Calculated properties

DD-RSH-CAM run on CdMnBr4 [R-3m], Ga substituting for Mn, 1 in 4 (remark: doubtful: the moment doesn't fit the electron count, so bands are partly filled on this k-mesh) finished: calculated widest DOS gap near the Fermi level EF = 1.833 eV, calculated gap between the highest occupied and lowest unoccupied levels = 0.000 eV, cell spin magnetic moment = 14.5 μ_B, largest atomic spin magnetic moment = 4.675 μ_B
DFT (PBEsol) run on MgCd2Zn5O8 [Pm], neutral missing Cd atom (VCd) (site 1 of 2), 32-atom supercell (remark: doubtful: the moment doesn't fit the electron count, so bands are partly filled on this k-mesh) finished: calculated widest DOS gap near the Fermi level EF = 0.617 eV, calculated gap between the highest occupied and lowest unoccupied levels = 0.000 eV
r2SCAN meta-GGA run on GaS (gallium(II) sulfide) [R-3m], Al incorporated on the S sublattice (AlS), 1 out of 26 finished: calculated widest DOS gap near the Fermi level EF = 1.072 eV, calculated gap between the highest occupied and lowest unoccupied levels = 0.000 eV [measured: GaS (3-layer polytype, R-3m): band gap 2.55 eV (film, room-temperature photoluminescence)]
r2SCAN meta-GGA run on chalcopyrite InGaAs2 finished: calculated widest DOS gap near the Fermi level EF = 0.451 eV, calculated gap between the highest occupied and lowest unoccupied levels = 0.451 eV [measured: Ga0.5In0.5As (alloy, F-43m): band gap 0.72 eV (polycrystal, 300 K, direct, n = 5e16 to 2.5e18 cm-3, photoconductivity)]
r2SCAN+D3(BJ)-ATM run on Ca6Sn2NF [Fm-3m] finished: calculated widest DOS gap near the Fermi level EF = 0.354 eV, calculated gap between the highest occupied and lowest unoccupied levels = 0.354 eV
PBE0 run on spinel GeCu2O4 [I4_1/amd] finished: calculated widest DOS gap near the Fermi level EF = 3.969 eV, calculated gap between the highest occupied and lowest unoccupied levels = 3.969 eV, largest atomic spin magnetic moment = 0.764 μ_B [measured: ordered moment 0.89 μB (for Cu, 2 K, neutron powder diffraction)]
r2SCAN+D3(BJ)-ATM run on Ba3MoO6 [R-3] finished: calculated widest DOS gap near the Fermi level EF = 2.791 eV, calculated gap between the highest occupied and lowest unoccupied levels = 2.791 eV
HSE06 hybrid DFT run on eulytine (bismuth orthosilicate), Ni incorporated on the Bi sublattice (NiBi), 1 out of 8 (remark: doubtful: the moment doesn't fit the electron count, so bands are partly filled on this k-mesh) finished: calculated widest DOS gap near the Fermi level EF = 4.616 eV, calculated gap between the highest occupied and lowest unoccupied levels = 0.000 eV, cell spin magnetic moment = 2.75 μ_B, largest atomic spin magnetic moment = 1.767 μ_B [measured: undoped Bi4Si3O12 (I-43d): optical gap 4.35 eV (single crystal, transmission cut-off wavelength)]
DFT-LDA run on MgZnSe2 [Cm], Ni incorporated on the Zn sublattice (NiZn) (site 1 of 2), +0.8% biaxial strain in the (10-10) plane (cubic {211}), 1 in 8 substituted (remark: doubtful: the moment doesn't fit the electron count, so bands are partly filled on this k-mesh) finished: calculated widest DOS gap near the Fermi level EF = 0.529 eV, calculated gap between the highest occupied and lowest unoccupied levels = 0.000 eV
HSE06 hybrid DFT run on Ga2AlAs2Sb [Pm], neutral As vacancy (site 2 of 4), 24-atom cell finished: calculated widest DOS gap near the Fermi level EF = 0.225 eV, calculated gap between the highest occupied and lowest unoccupied levels = 0.000 eV
PBEsol+D3(BJ) run on Bi2STeCl2 [P3m1] finished: calculated widest DOS gap near the Fermi level EF = 0.961 eV, calculated gap between the highest occupied and lowest unoccupied levels = 0.961 eV
B3LYP run on Gd2O3 [Ia-3], Ru substituting for Gd (site 1 of 2), 1 in 16 (remark: doubtful) finished: calculated widest DOS gap near the Fermi level EF = 2.583 eV [measured: undoped Gd2O3 (Ia-3): band gap 5.6 eV]
HSE06 hybrid DFT run on Ba2Ag2SeTeF2 [P4mm], S substituting for Se, 1 in 4 finished: calculated widest DOS gap near the Fermi level EF = 2.238 eV, calculated gap between the highest occupied and lowest unoccupied levels = 2.238 eV
r2SCAN meta-GGA run on GeSi7 [R3m], Al substituting for Si (site 12 of 14), 1 in 42 (remark: doubtful) finished: calculated widest DOS gap near the Fermi level EF = 0.425 eV
revPBE0 run on Ba5Ta4O15 [P-3m1], S incorporated on the O sublattice (SO) (site 1 of 3), 1 out of 15 finished: calculated widest DOS gap near the Fermi level EF = 4.089 eV, calculated gap between the highest occupied and lowest unoccupied levels = 4.089 eV [measured: undoped Ba5Ta4O15 (layered perovskite type, P-3m1): band gap 3.9 eV (powder)]
r2SCAN meta-GGA run on ScAgSnS4 [Imma], Bi substituting for Sn, 1 in 4 (remark: doubtful: the moment doesn't fit the electron count, so bands are partly filled on this k-mesh) finished: calculated widest DOS gap near the Fermi level EF = 0.547 eV, calculated gap between the highest occupied and lowest unoccupied levels = 0.000 eV
DD-RSH-CAM run on GeSiO4 [Pmmm], neutral missing O atom (VO) (next to 3 Si), 48-atom supercell finished: calculated widest DOS gap near the Fermi level EF = 4.551 eV, calculated gap between the highest occupied and lowest unoccupied levels = 4.551 eV
OFR2 run on Bi2S3 [P-1] finished: calculated widest DOS gap near the Fermi level EF = 0.765 eV, calculated gap between the highest occupied and lowest unoccupied levels = 0.765 eV [measured: Bi2S3 (orthorhombic, Pnma): band gap 1.3 eV]
DFT (PBEsol) run on Rb4HfTe4 [I-42m], S incorporated on the Te sublattice (STe), 1 out of 16 finished: calculated widest DOS gap near the Fermi level EF = 2.343 eV, calculated gap between the highest occupied and lowest unoccupied levels = 2.343 eV
HSE06 hybrid DFT run on LiSb3O4Cl2 [Amm2], Bi incorporated on the Sb sublattice (BiSb) (site 1 of 3), 1 out of 9 finished: calculated widest DOS gap near the Fermi level EF = 3.035 eV, calculated gap between the highest occupied and lowest unoccupied levels = 3.035 eV
HSE12s run on In4Ga2P3As3 [Pm], neutral antisite Ga on the In sublattice (GaIn) (site 1 of 4), 24-atom supercell finished: calculated widest DOS gap near the Fermi level EF = 0.965 eV, calculated gap between the highest occupied and lowest unoccupied levels = 0.965 eV
HSE06 hybrid DFT run on Ga6AlN7 [Cm], neutral missing N atom (VN) (site 1 of 7), 28-atom supercell finished: calculated widest DOS gap near the Fermi level EF = 2.581 eV, calculated gap between the highest occupied and lowest unoccupied levels = 0.000 eV
HSE06 hybrid DFT run on Na2ThF6 [P-31m], neutral missing Na atom (VNa), 27-atom supercell finished: calculated widest DOS gap near the Fermi level EF = 8.720 eV, calculated gap between the highest occupied and lowest unoccupied levels = 0.000 eV, cell spin magnetic moment = 1 μ_B, largest atomic spin magnetic moment = 0.081 μ_B
r2SCAN+D3(BJ)-ATM run on monoclinic zinc tungstate, Sc incorporated on the Zn sublattice (ScZn), doped with 12.5% scandium (remark: doubtful: a missing or small moment may come from starting with too little spin, or none) finished: calculated widest DOS gap near the Fermi level EF = 3.405 eV, calculated gap between the highest occupied and lowest unoccupied levels = 0.000 eV